## GeSiN2O in No. 9, Br_O, 1/6 substitution
SevenNet-l3i5 (machine-learned potential) results
ΔE_sub: 3.95 eV

## Sb2Te3 in No. 62, 2D slab, 2 layers thick
MS2 results
ionization potential: 4.68 eV

## Hf3TiC4 in Cmmm, Mn substituting for Ti, 1 in 4
DFT (PBEsol) results
remark: doubtful
ΔE_sub: 3.12 eV

## Sr2HfTiO6 in No. 87, In_Ti, 1/4 substitution
DFT (PBEsol) results
remark: doubtful
total magnetization of the cell: 0.948 μB

## HfSnO4 in Cmmm, N substituting for O (next to 2 Hf and 1 Sn), under -0.8% of biaxial strain in the (010) plane ({110} on the underlying tetragonal axes), 12.5% N
DFT (PBEsol) results
total magnetization of the cell: 1 μB
highest spin magnetic moment among all atomic sites: 0.522 μB

## alpha-GeSe in Pnma
rev-vdW-DF2 results
V/N: 23.6 Å³ per atom
observed: volume = 22.57 Å³/atom (diffraction)

## BiSb7S6Se6, 2D slab
PET-OMat-S (machine-learned potential) results
remark: doubtful: it includes the strain energy of another functional's geometry
heat of formation: -0.25 eV/atom

## Li2Ag5 in No. 12, (100) facet, 9.6 Å slab
DFT (PBE) results
average DOS within approximately ±0.2 eV of the Fermi level: 0.304 states/eV per atom

## InGaO3 in No. 148, (0001) facet, 4.8 Å slab
DFT (PBEsol) results
remark: doubtful: it includes the strain energy of another functional's geometry
surface energy σ: 1.32 J m⁻²

## B2 CoFe in No. 221, (110) facet, 11.9 Å slab
DFT (PBEsol) results
average DOS within approximately ±0.2 eV of the Fermi level: 0.628 states/eV per atom
electron spin polarization in an energy window around EF: -49.97 %
highest spin magnetic moment among all atomic sites: 2.852 μB

## Ti3GaAl2 in No. 10
DFT-LDA results
remark: doubtful: it includes the strain energy of another functional's geometry
heat of formation: -0.44 eV/atom

## Co5Ge2Si3 in No. 123, (101) facet, 10.8 Å slab
DFT (PBEsol) results
work function φ: 4.86 eV

## In4Se3S in No. 31
r2SCAN+D4 results
electron band mass: 0.12 m0

## Ni2Ge3 in No. 164, (10-10) facet, 7.0 Å slab
WC results
work function φ: 4.38 eV

## collapsed tetragonal CaFe2As2 in No. 139
optB88-vdW results
average DOS within approximately ±0.2 eV of the Fermi level: 0.485 states/eV per atom

## B1 PbSe, (110) facet, 8.8 Å slab
HSE06 hybrid DFT results
ionization potential: 5.04 eV

## In3GaSe3S in No. 156, Te_S, 1/4 substitution
HSE06@PBE results
computed max. energy gap near EF: 1.129 eV
computed energy separation between the highest filled and lowest empty states: 1.129 eV

## HfZrO4 in Pmmn, (010) surface, 3.6 Å film
DFT (PBE) results
computed bandgap: 3.74 eV

## chalcopyrite MgSiP2 in I-42d
DFT (PBEsol) results
Hill-averaged shear modulus GH: 31.77 GPa
Hill-averaged Young's modulus: 83.55 GPa
elastic tensor component C11: 123.2 GPa
elastic tensor component C12: 54.18 GPa
elastic tensor component C13: 65.13 GPa
elastic tensor component C33: 78.16 GPa

## Mo, (111) facet, 6.4 Å slab
DFT (PBE) results
mean distance to the closest neighbouring atom: 2.621 Å
extent of the slab's atomic coordinates along the surface normal: 5.067 Å
minimum distance between any two atoms: 2.533 Å

## MnCoSn2O6 in R3
DFT (PBE) results
remark: not the ground state
density: 6.222 g cm⁻³
mean distance to the closest neighbouring atom: 2.068 Å
a: 5.389 Å
c lattice constant: 14.24 Å
Mn–neighbour distance averaged over the 6 closest atoms: 2.225 Å
Co–neighbour distance averaged over the 6 closest atoms: 2.152 Å

## InGaAl2Se6 in No. 1, V_Se^{0} (site 5 of 6), 30-atom supercell, referenced to the pure elements
DFT (PBE) results
remark: doubtful: it includes the strain energy of another functional's geometry
E_f: 3.30 eV

## BaSr7Zn4S12 in No. 6
DFT (PBE) results
electron band mass: 0.51 m0

## TiVO4 in I-4m2, (100) surface, 5.7 Å film
DFT (PBEsol) results
average DOS within approximately ±0.2 eV of the Fermi level: 0.290 states/eV per atom
electron spin polarization in an energy window around EF: 78.99 %
highest spin magnetic moment among all atomic sites: 0.834 μB

## Ni, (001) facet, 8.7 Å slab
DFT (PBEsol) results
work function φ: 5.05 eV
observed: work function = 5.22 eV ((001) face)

## YZrB4 in Immm
r2SCAN meta-GGA results
remark: doubtful: it includes the strain energy of another functional's geometry
heat of formation: -0.83 eV/atom

## Pd in Fm-3m
EAM (force field) results
incompressibility: 195 GPa
observed: bulk modulus = 180.8 GPa (fcc)

## Rb2HfI5Cl in No. 107
r2SCAN+D3(BJ)-ATM results
remark: doubtful: it includes the strain energy of another functional's geometry
heat of formation: -1.74 eV/atom

## MgCd2Zn3O6 in No. 157
r2SCAN meta-GGA results
heat of formation: -1.66 eV/atom

## GeSSe, 2D slab
revPBE+D3 results
remark: doubtful
E_vac − E_CBM: 5.71 eV

## CsInTe3 in P21/c, (010) surface, 19.9 Å film
rSCAN results
ionization potential: 4.50 eV

## HfTiN2 in Pmmn
SevenNet-0 (machine-learned potential) results
lowest Γ-point phonon frequency excluding acoustic modes (imaginary reported as negative): 91.53 cm⁻¹